Computed values

With DFT-PBEsol, we obtain for SnGeSi10 (space group Cm) a cell volume per atom of 21.2 Å3/atom.
With DFT-PBE, we obtain for stishovite (silica) (space group #136) a cell volume per atom of 8.1 Å3/atom. Experiment gives it a volume of 7.77 Å³/atom (diffraction).
With DFT-PBE, we obtain for h-scandium nitride (space group #194) a cell volume per atom of 13.5 Å3/atom. When ScN (Fm-3m) is measured, the volume is 10.94 Å³/atom (diffraction).
With DFT-r2SCAN, we obtain for Zr3Si3N8 (space group #5) a cell volume per atom of 11.9 Å3/atom.
With PET-OMat-S (machine-learned potential), we obtain for HgZn2STe2 (space group #156) a cell volume per atom of 28.6 Å3/atom.
With SevenNet-0 (machine-learned potential), we obtain for intermetallic Nb4Co7Cu (space group #10) (+1% uniaxial strain along [001]) a cell volume per atom of 12.9 Å3/atom.
Calculations on potassium gold aluminum iodide (K2AuAlI6) (space group #123) (at 6 GPa) with WC yield a cell volume per atom of 32.1 Å3/atom.
Calculations on Ge2TiZrO6 (space group #123) with DFT-r2SCAN yield a cell volume per atom of 12.7 Å3/atom.
Calculations on B2 NbRu (space group Pm-3m) with DFT-r2SCAN yield a cell volume per atom of 15.8 Å3/atom. Experiment gives it a volume of 16.14 Å³/atom (diffraction).
Calculations on Li3SeS2 (space group #123) (at 10 GPa) with DFT-PBEsol yield a cell volume per atom of 13.4 Å3/atom.
Calculations on BeBr2 (space group Ibam) with MACE-MPA-0+D3(BJ) (machine-learned potential) yield a cell volume per atom of 26.8 Å3/atom. In experiments on it, the volume is 26.77 Å³/atom (diffraction).
Calculations on intermetallic NbMoCo2 (space group #65) with PET-OMat-S (machine-learned potential) yield a cell volume per atom of 13.5 Å3/atom.
Calculations on zirconium tungsten nitride (Zr2W3N5) (space group #139) with PET-OMat-S (machine-learned potential) yield a cell volume per atom of 11.1 Å3/atom.
With EAM (force field), we obtain for beta′-MgAg (+1.5% uniaxial strain along [110]) a cell volume per atom of 19.7 Å3/atom. As measured, unstrained MgAg (Pm-3m) has a volume of 16.85 Å³/atom (diffraction).
With GFN1-xTB (tight binding), we obtain for In4Ga3ScN8 (space group Pm) a cell volume per atom of 13.7 Å3/atom.
Calculations on titanium nickel silicide (Ti3NiSi8) (space group #221) with SCAN yield a cell volume per atom of 16.4 Å3/atom.
With MACE-MPA-0 (machine-learned potential), we obtain for lithium cadmium chloride (Li6CdCl8) (space group #225) a cell volume per atom of 19.1 Å3/atom.
With DFT (LDA), we obtain for cobalt nickel silicide (CoNiSi4) (space group #123) a cell volume per atom of 12.5 Å3/atom.
Calculations on hcp platinum with DFT-PBE yield a cell volume per atom of 15.7 Å3/atom. Experimentally, Pt (Fm-3m) has a volume of 15.09 Å³/atom (diffraction).
Calculations on ScAlBN3 (space group #164) with rVV10 yield a cell volume per atom of 13.4 Å3/atom.
Calculations on In4N3P (space group #215) with PET-OMAD-S (machine-learned potential) yield a cell volume per atom of 17.7 Å3/atom.
With PET-MAD-S 1.6 (machine-learned potential), we obtain for δ3-molybdenum mononitride (-2% uniaxial strain along [1-100]) a cell volume per atom of 10.0 Å3/atom. As measured, unstrained MoN (P63mc) has a volume of 10.01 Å³/atom (diffraction).
With DFT-PBEsol, we obtain for RbBe2BO3F2 (space group #155) (-1.2% biaxial strain in the (0001) plane) a cell volume per atom of 12.5 Å3/atom. When unstrained RbBe2BO3F2 (R32) is measured, the volume is 12.53 Å³/atom (293 K, diffraction).
With DFT-PBE, we obtain for strontium hafnium bismuth antimonide (SrHfBi2Sb4) (space group #123) (at 1 GPa) a cell volume per atom of 28.2 Å3/atom.
With RPBE, we obtain for RhCoAl2 (space group P4/mmm) (+1.5% uniaxial strain along [100]) a cell volume per atom of 13.0 Å3/atom.
With MACE-MPA-0 (machine-learned potential), we obtain for strontium lead hafnium oxide (SrPbHf2O6) (space group #25) (+3% biaxial strain in the (001) plane) a cell volume per atom of 15.0 Å3/atom.
With PET-OMAD-S+D3(BJ) (machine-learned potential), we obtain for Ga2AlPAs2 (space group #119) (+0.75% uniaxial strain along [100]) a cell volume per atom of 21.3 Å3/atom.
Calculations on strontium barium lead sulfide (SrBaPb2S6) (space group #121) (at 3 GPa) with DFT (LDA) yield a cell volume per atom of 25.9 Å3/atom.
With rev-vdW-DF2, we obtain for tungsten rhenium sulfide (WReS4) (space group #187) a cell volume per atom of 17.8 Å3/atom.
Calculations on In4AlSb5 (space group Imm2) (at 0.5 GPa) with DFT-PBEsol yield a cell volume per atom of 33.1 Å3/atom.
With CHGNet 0.3.0 (machine-learned potential), we obtain for Mo (space group Im-3m) a cell volume per atom of 15.9 Å3/atom. In experiments on it, the volume is 15.59 Å³/atom (diffraction).
Calculations on YGa2N3 (space group Immm) with MACE-MPA-0 (machine-learned potential) yield a cell volume per atom of 11.6 Å3/atom.